Calculated properties

Measurements on bulk PbSnS2 (Pnma) find an optical gap of 1.05 eV. At the HSE06 hybrid DFT level, a PbSnS2(010) slab [Pmmn] (slab thickness = 5.8 Å) shows a calculated band gap of 1.92 eV.
According to HSEsol, a substitutional Br impurity at the Te site (site 3 of 3) in Sc5GeTe5 [P-1] (substitution level 1/15) has a density of states within about 0.4 eV of the Fermi level of 0.293 states/eV per atom.
At the BEEF-vdW level, a substitutional Mg impurity at the Ti site in ZrTiMoCu [F-43m] (substitution level 1/8) (remark: doubtful: it includes the strain energy of another functional's geometry) shows a substitution energy of 0.86 eV.
According to r2SCAN meta-GGA, a LaIr2GaGe(100) slab [P4/nmm] (slab thickness = 10.5 Å) has a work function of 3.77 eV.
According to HISS, a substitutional Ir impurity at the Pb site (site 1 of 2) in Pb3O4 [Pbam] (substitution level 1/12) has a net spin moment of the cell of 1 μB and a largest spin moment on one atom of 0.622 μB.
At the HSE06 hybrid DFT level, Cu substituting for Al in delafossite AgAlO2 [R-3m] (1 in 7) shows a calculated gap between filled and empty levels of 1.764 eV, a net spin moment of the cell of 2 μB and a largest spin moment on one atom of 0.976 μB.
According to WC, a substitutional Ga impurity at the Si site (site 1 of 2) in NbTi2Si2C5 [P3m1] (substitution level 1/8) has a density of states within about 0.4 eV of the Fermi level of 0.284 states/eV per atom.
As measured, undoped ZnS (F-43m) has a band gap of 3.7 eV (295 K, optical transmission). According to vdW-DF, a substitutional Ti impurity at the Zn site in zinc blende ZnS [F-43m] (substitution level 1/16) has a calculated widest gap near the Fermi level of 2.219 eV and a calculated gap between filled and empty levels of 0.388 eV.
At the DFT (PBEsol) level, a substitutional Pd impurity at the Au site in Sr4AuZn3 [Pmm2] (substitution level 1/4) shows a density of states within about 0.4 eV of the Fermi level of 0.756 states/eV per atom.
At the r2SCAN meta-GGA level, ordered CaSnSe0.5S1.5 [I4/mmm] shows a volume of 24.7 Å³ per atom.
At the r²SCAN+rVV10 level, Na2MnSnSe4 [I-4] (remark: doubtful: it relaxed to a cell whose proportions differ from the given one's by over 8%) shows a largest spin moment on one atom of 4.388 μB.
At the DFT (PBEsol) level, a substitutional W impurity at the Sc site (8-fold site) in Sc3Pd4Ag [R-3m] (substitution level 1/12) shows a density of states within about 0.4 eV of the Fermi level of 0.636 states/eV per atom.
At the r²SCAN+rVV10 level, the (110) surface of BaScAgS2Se [Cmcm] (11.5 Å film) shows an electron affinity of 3.04 eV.
According to GAM, TaIrCo [P63/mmc] has a formation energy of -0.33 eV per atom.
According to r2SCAN meta-GGA, the (110) surface of Y3AuZn2 [P4/mmm] (10.0 Å film) has a mean distance to the nearest neighbour of 2.986 Å, a distance between the film's outermost nuclei of 7.628 Å and a shortest distance between two atoms of 2.965 Å.
According to MACE-MPA-0 (machine-learned potential), a Ti3Zr2C2N3(100) slab [C2/m] (slab thickness = 4.5 Å) has a surface energy of 3.45 J/m².
According to DFT-LDA, a 2D sheet of SnHgSe2 [R3m] (3-layer slab) has a cleavage energy of 0.34 J/m².
At the HISS level, CrFe5Ni6 [C2/m] shows a net magnetic moment of 1.80 μB per atom.
At the DFT (PBEsol) level, Y3Ga2Ge2 [C2/m] shows an elastic Debye temperature of 339.8 K.
At the WC level, a Ge9C(100) slab [Imm2] (slab thickness = 7.7 Å) shows an ionization potential of 4.50 eV.
As measured, undoped PbSe0.5Te0.5 (alloy, Fm-3m) has a band gap of 0.3 eV (300 K, optical gap). According to HSE06 hybrid DFT, a substitutional P impurity at the Se site (site 1 of 2) in ordered PbSe0.5Te0.5 [P4/mmm] (substitution level 1/6) has a calculated widest gap near the Fermi level of 0.614 eV and a calculated gap between filled and empty levels of 0.000 eV.
According to HSE06 hybrid DFT, a Sr2MgS3(10-10) slab [P-3m1] (slab thickness = 3.5 Å) has an electron affinity of 2.55 eV.
At the HSE06 hybrid DFT level, W5Mo [P4/mmm] shows a calculated band gap of 0.00 eV.
According to PBEsol+U, U3O8 [Cmmm] has a net magnetic moment of 0.18 μB per atom.
According to HSE06 hybrid DFT, the neutral Zr self-interstitial in Hf2ZrN [Pnna] (periodic cell with 32 atoms) has a density of states within about 0.4 eV of the Fermi level of 0.404 states/eV per atom.
At the DFT (PBEsol) level, a ZrAg4(001) slab [Immm] (slab thickness = 14.5 Å) shows a work function of 3.61 eV.
According to r²SCAN+SOC, a Hf6InN(11-20) slab [R-3] (slab thickness = 8.4 Å) (remark: doubtful: it includes the strain energy of another functional's geometry) has a surface energy of 2.09 J/m².
According to vdW-DF-cx, a BaAu2ZnIn(100) slab [I-4m2] (slab thickness = 6.7 Å) (remark: doubtful: it includes the strain energy of another functional's geometry) has a surface energy of 1.03 J/m².
According to r²SCAN+rVV10, a sheet of Hf2ZrSn2S10 [Cm] (1 layer) has a hole mass (harmonic mean over directions) of 0.393 m_e.
According to r²SCAN+D3(BJ), a substitutional Se impurity at the S site (site 3 of 4) in HfZr2TaS8 [C2/m] (substitution level 1/16) has a substitution energy of 0.53 eV.
According to r2SCAN meta-GGA, Rh7Pt [Fm-3m] has a lattice constant a of 7.635 Å.
According to SevenNet-l3i5+D3(BJ) (machine-learned potential), a neutral P vacancy in Al3PAs2 [C2] (48-atom cell, from the pure elements) has a formation energy of 3.66 eV.